DFT results

Q: What does DFT (r2SCAN) give for Ta2Fe3Co [P63/mmc] (remark: doubtful: it includes the strain energy of another functional's geometry)?
A: The ΔEf is -0.03 eV per atom.

Task: estimate the DFT (r2SCAN) result for AuSbAs [P2_13].
Answer: ΔEf -0.03 eV per atom

Task: estimate the DFT (LDA) result for AlGa3TeSeS2 [P1] (P1 order with 0% unlike pairs) (remark: doubtful: it includes the strain energy of another functional's geometry).
Answer: ΔEf -0.57 eV per atom

Task: estimate the vdW-DF2 result for CH8N4O4S [P-1] (remark: doubtful: it includes the strain energy of another functional's geometry).
Answer: ΔEf -0.53 eV per atom

Task: estimate the RPA@r²SCAN result for HgSnS [P3m1].
Answer: ΔEf -0.24 eV per atom

Q: What does MS2 give for Mg2Zn2SSe2Te [Amm2] (remark: doubtful: it includes the strain energy of another functional's geometry)?
A: The ΔEf is -0.91 eV per atom.

Task: estimate the DFT (r2SCAN) result for In2Ga2NAs3 [P3m1].
Answer: ΔEf -0.08 eV per atom

Q: What does SCAN give for Tl2SCl4Br2 [I4/mmm] (remark: doubtful: it includes the strain energy of another functional's geometry)?
A: The ΔEf is -0.63 eV per atom.

Q: What does rVV10 give for C27H20OS2 [P-1]?
A: The ΔEf is -0.09 eV per atom.

Task: estimate the DFT (PBEsol) result for CaCuZnGe2 [I-4m2].
Answer: ΔEf -0.41 eV per atom

Task: estimate the r²SCAN+rVV10 result for AgNCO [Cmcm].
Answer: ΔEf 0.35 eV per atom

Q: What does MACE-MPA-0 (machine-learned potential) give for TaVIr6 [P-6m2]?
A: The ΔEf is -0.52 eV per atom.

Q: What does DFT (LDA) give for CdPbPSb [I2_12_12_1] (remark: doubtful: it includes the strain energy of another functional's geometry)?
A: The ΔEf is 0.19 eV per atom.

Q: What does DFT (LDA) give for Ti2Cu3 [I4/mmm] (remark: doubtful: it includes the strain energy of another functional's geometry)?
A: The ΔEf is -0.04 eV per atom.
Experimentally, it has a formation enthalpy of -46.8 kJ/mol (calorimetry).

Q: What does WC give for Ti5Cr [Cmmm] (remark: doubtful: it includes the strain energy of another functional's geometry)?
A: The ΔEf is 0.03 eV per atom.

Q: What does optPBE-vdW give for Hf3Te2Se [R32]?
A: The ΔEf is -0.76 eV per atom.

Task: estimate the WC result for AuIn2SnBi [P3m1].
Answer: ΔEf -0.06 eV per atom

Task: estimate the DFT (r2SCAN) result for HgPbSe [P3m1].
Answer: ΔEf -0.35 eV per atom

Task: estimate the DFT (r2SCAN) result for Hf3Zr3PdSb2 [P-62m].
Answer: ΔEf -0.67 eV per atom

Q: What does DFT (r2SCAN) give for Ag2CdSiSe2Te2 [Pm]?
A: The ΔEf is -0.31 eV per atom.

Task: estimate the DFT (r2SCAN) result for TiV3Pb2Ge2 [P3m1].
Answer: ΔEf 0.07 eV per atom

Task: estimate the DFT (r2SCAN) result for Y2Ir4InGe3 [P-4m2].
Answer: ΔEf -0.75 eV per atom

Task: estimate the DFT (PBEsol) result for FrInCu2S2 [C2/m].
Answer: ΔEf -0.42 eV per atom

Task: estimate the optPBE-vdW result for MnFeCo2Ni4 [Pmm2] (remark: doubtful: it includes the strain energy of another functional's geometry).
Answer: ΔEf -0.05 eV per atom

Q: What does PET-MAD-S 1.6 (machine-learned potential) give for BeAg2PbTe4 [Ama2]?
A: The ΔEf is -0.18 eV per atom.

Q: What does MACE-MPA-0 (machine-learned potential) give for Ir2CoNiAl4 [P4/mmm]?
A: The ΔEf is -0.78 eV per atom.

Task: estimate the SevenNet-l3i5 (machine-learned potential) result for PtC [R-3m] (remark: doubtful: it includes the strain energy of another functional's geometry).
Answer: ΔEf 1.02 eV per atom

Q: What does DFT (r2SCAN) give for In2B2PAs3 [Cm]?
A: The ΔEf is 0.08 eV per atom.

Task: estimate the r²SCAN+rVV10 result for TiMn2S6 [C2/m].
Answer: ΔEf -1.09 eV per atom

Task: estimate the RPA@r²SCAN result for TaWIrPt5 [Amm2].
Answer: ΔEf -0.47 eV per atom

Task: estimate the DFT (LDA) result for SrCuSi [P63/mmc] (remark: doubtful: it includes the strain energy of another functional's geometry).
Answer: ΔEf -0.36 eV per atom

Task: estimate the LAK result for Nb5CoSi2 [P-4m2] (remark: doubtful: it includes the strain energy of another functional's geometry).
Answer: ΔEf -0.21 eV per atom